Simulation summary

B-doped diamond (C) with a dopant concentration of 10^18.82 cm⁻³, annealed at 700 °C after growth at 1700 °C and a hydrogen pressure of 10^−1 bar
functional: our DFT code (r2SCAN)
remark: hydrogen from H2 or its compound with the anion, whichever gives it the lower chemical potential; an upper limit
log10 of the number of compensating elementary charges per cm³: 12

SrCu₂O₂ (#141)
functional: DFT (r2SCAN)
net spin moment: 0.00 μB/atom

CaNbN₂ (#166)
functional: DFT-PBE
net spin moment: 0.00 μB/atom

4H-SnS2 (P63mc)
functional: r2SCAN+rVV10
formation energy: -0.52 eV atom⁻¹
lab value: SnS2 (hexagonal, P-3m1): formation enthalpy = -153.6 kJ/mol (298.15 K)

AuGa₂ (C₁) with Ga richness of 0.5
functional: PBE surface energies in the Wulff construction
{100} facet fraction: 0.0 %
fraction of the surface made up of the dominant crystal faces: 55.3 %

CsCl-type cesium hydride
functional: DFT (r2SCAN)
volume: 27.8 Å³ per atom
lab value: CsH (Fm-3m): volume = 32.40 Å³/atom (diffraction)

Ga₂Se₂S (#9)
functional: r2SCAN+rVV10
volume: 23.8 Å³ per atom

cubic solid solution of 17% AlN in GaN doped with magnesium to 10^16.5 cm⁻³, grown at 950 °C with an anion share of 1 and a hydrogen partial pressure of 10^0 bar, and post-annealed at 800 °C
functional: VASP (PBEsol with hybrid band edges)
remark: hydrogen from H2 or its compound with the anion, whichever gives it the lower chemical potential
E_A − E_V: 0.181 eV

full-Heusler Ni₂NbSn
functional: DFT (r2SCAN)
volume: 14.5 Å³ per atom
lab value: volume = 14.58 Å³/atom (diffraction)

chalcopyrite ZnSiSb₂
functional: DFT (r2SCAN)
crystallographic density D_x: 5.10 g/cc
energy above the convex hull of competing phases: 45 meV/atom
cohesive energy E_c: 2.84 eV atom⁻¹

SrCaO2 (R-3m)
functional: DD-r2SCANH with spin-orbit coupling
theoretical energy gap: 6.27 eV

HfO2: monoclinic HfO2 with 1 Ag, 2 N and 1 H added, and 3 O removed, structure c9ef6b
functional: our DFT code (PBEsol)
E − E_start: 0.85 eV

MgI₂ (magnesium iodide) (#164), (0001) face
functional: r2SCAN+rVV10
ionization potential (IP): 6.45 eV

Mg₃H (#176)
functional: DFT (r2SCAN)
volume: 18.4 Å³ per atom

PdAg5Cd (Imm2)
functional: DFT (r2SCAN)
net spin moment: 0.00 μB/atom

Sr3Ca5Hf4O16 (C2)
functional: DD-r2SCANH with spin-orbit coupling
DD-r²SCANH direct–fundamental gap difference E_g,dir − E_g: 0.00 eV